Simulation summary

Formula; Space group; Case; Method; Remark; Result; lab value
half-Heusler MnIrSb; F-43m, No. 216; -1.2% strain applied along the [001] axis; TPSS; -; calculated E_g 0.00 eV; -
AgBiS2; R-3m; -; PBEsol; -; cell volume per atom 28.0 Å³ per atom; AgBiS2 (P-3m1): volume 22.79 Å³/atom (diffraction)
ZnMg3O4; R-3m, No. 166; -; PBE; -; E − E(R3m) -62.16 meV per atom; -
CdIn2Se2Te2; Aem2; -; HSE06@PBE; -; calculated E_g 1.24 eV; -
Be3MgS2Te2; R3m; -; B3LYP; -; calculated smallest direct gap 3.090 eV; -
beta-SiC; -; -; PET-OMat-S (machine-learned potential); -; cell volume per atom 10.5 Å³ per atom; volume 10.35 Å³/atom (diffraction)
TiMgO3; C2/c, No. 15; -; PBEsol; -; calculated E_g 3.50 eV; TiMgO3 (geikielite, R-3): band gap 3.7 eV
InF3; Pm-3m, No. 221; -; vdW-DF2; -; lowest optical-branch frequency at the BZ center (negative for an imaginary mode) 88.32 1/cm; -
SnZr2GeO8; I-42m, No. 121; -; PBEsol+U; -; calculated smallest direct gap 2.367 eV; -
HfSi3C4; P3m1; -; SevenNet-l3i5 (machine-learned potential); -; cell volume per atom 11.9 Å³ per atom; -
AgAl3; Pm-3m, No. 221; same cell size and shape as Pt3Ag; EAM (force field); -; "longitudinal sound velocity v_l (polycrystalline) 6.011 km s⁻¹; polycrystalline shear wave velocity 3.157 km s⁻¹; θ_D from elastic constants 425.6 K"; -
ZrHfO4; Pmmn, No. 59; +3% strain along [010], no Poisson relaxation; PET-OMAD-S (machine-learned potential); -; "strain energy per atom 10.85 meV per atom; uniaxial tensile stress (negative in compression) 10.33 GPa"; -
Al5In2; C2/m, No. 12; +1% biaxial strain in (100), no Poisson relaxation; PBEsol; -; calculated E_g 0.00 eV; -
As2V2O7; P2_1/c, No. 14; -; PBE+U; -; formation energy from the elements -1.90 eV/atom; -
AlAgTe2; I-42d, No. 122; +2.25% biaxial strain in (001), no Poisson relaxation; PBE+D3(BJ); -; average electron effective mass 0.11 m₀; -
NbAgCl6; -; 2D slab; HSE06@PBE; -; calculated smallest direct gap 3.160 eV; -
InBAsSb; Pmm2, No. 25; at 1.5 GPa; PBEsol; -; "electronic DOS in a window of about ±0.2 eV centered on the Fermi energy 0.394 states/eV per atom; ⟨v_F⟩ 6.987 10⁵ m/s"; -
Cs2GeCl6; Fm-3m, No. 225; biaxially strained by -0.75% in the (001) plane; PET-MAD-S 1.6 (machine-learned potential); without LO-TO splitting; highest optical phonon frequency at Γ 296 1/cm; -
NbMoN2; P-6m2; -; r2SCAN; -; cell volume per atom 10.5 Å³ per atom; -
Al4TeSeS2; P3m1, No. 156; -; HSE06; -; calculated E_g 1.21 eV; -
anatase TiO2; I41/amd; -1.6% biaxial strain in the (100) plane; PBE; -; "directionally averaged hole effective mass (harmonic mean) 1.458 m₀; strain energy per atom 5.703 meV per atom; average in-plane normal stress (+ tensile, − compressive) -4.821 GPa"; unstrained TiO2 (anatase, I41/amd): hole mass 0.8 m_e
HgCuPb2O4; P4/mmm, No. 123; -; PBEsol; -; "a 3.803 Å; c-axis lattice parameter 8.999 Å; calculated density 9.476 g/cm³; mean nearest-neighbour distance 2.100 Å"; -
NiPd2B3; Cmcm, No. 63; -; PBE; -; electronic DOS in a window of about ±0.4 eV centered on the Fermi energy 0.323 states/eV per atom; -
HGaO2; P213; -; r2SCAN; doubtful: it includes the strain energy of another functional's geometry; formation energy from the elements -1.62 eV/atom; HGaO2 (Pnma): formation enthalpy -705.1 kJ/mol (powder, from solubility measurements and heat-capacity entropy)
AlGaP2; R3m, No. 160; -; PBE+D3(BJ); -; cell volume per atom 20.3 Å³ per atom; -
Hg3As2; Pn-3m, No. 224; -; PBEsol; -; electronic DOS in a window of about ±0.2 eV centered on the Fermi energy 0.423 states/eV per atom; -
Al3Co; R-3m, No. 166; -; AM05; -; "electronic DOS in a window of about ±0.2 eV centered on the Fermi energy 0.529 states/eV per atom; ⟨v_F⟩ 4.809 10⁵ m/s; spin polarization near E_F -16.15 %; highest spin moment of any atom 0.401 μ_B"; -
Nb2TaC3; Amm2, No. 38; -; RPBE; -; electronic DOS in a window of about ±0.2 eV centered on the Fermi energy 0.825 states/eV per atom; -
CuI; P3m1; -; GFN1-xTB (tight binding); doubtful: it relaxed to a cell whose proportions differ from the given one's by over 8%; E − E(R3m) 150.2 meV per atom; -
NaLiAg2In4S8; C2; +3% biaxial strain in the (001) plane; r2SCAN; -; cell volume per atom 25.5 Å³ per atom; -
WTi; P2_1/m, No. 11; biaxially strained by +1.5% in the (001) plane; rev-vdW-DF2; -; "electronic DOS in a window of about ±0.2 eV centered on the Fermi energy 1.185 states/eV per atom; ⟨v_F⟩ 3.288 10⁵ m/s; strain energy per atom 5.465 meV per atom; average in-plane normal stress (+ tensile, − compressive) 3.586 GPa"; -
diamond cubic Si; -; -; SevenNet-0 (machine-learned potential); without LO-TO splitting; highest optical phonon frequency at Γ 417 1/cm; highest zone-centre phonon 523 cm⁻¹ (298 K, Raman scattering)